MS2 run on CsCl-type AgMg finished: cell volume per atom = 17.8 Å³ per atom [experiment: volume = 17.64 Å³/atom (diffraction)]
PBEsol run on CuPt2 (P-3m1, No. 164) finished: cell volume per atom = 14.0 Å³ per atom
GFN1-xTB (tight binding) run on TiSi3C4 (P-4m2) finished: bulk modulus B = 185 GPa
PET-OMAD-S (machine-learned potential) run on inverse perovskite AlSc3C finished: cell volume per atom = 17.8 Å³ per atom
PBEsol run on NiAs-type VP (P63/mmc, No. 194) finished: cell volume per atom = 12.9 Å³ per atom [experiment: volume = 13.62 Å³/atom (diffraction)]
r2SCAN run on Ti2AlC MAX phase (P63/mmc) finished: cell volume per atom = 13.9 Å³ per atom
r2SCAN run on δ-Ni2Al3, at 6 GPa finished: DOS within ~0.2 eV of E_F = 0.229 states/eV per atom, orientationally averaged unscreened plasma frequency = 5.484 eV, ħω_p,ab = 5.897 eV, bare c-axis plasma frequency ω_p,c = 4.546 eV, direction-averaged ρλ = 13.91 10⁻¹⁶ Ω m², in-plane ρ_0 × λ (⊥ c) = 11.99 10⁻¹⁶ Ω m²
MACE-MPA-0 (machine-learned potential) run on BaCO3 (R3m), +3% uniaxial strain along [0001] finished: E_strain = 1.661 meV per atom, stress along the uniaxial loading direction (positive for tension) = 1.131 GPa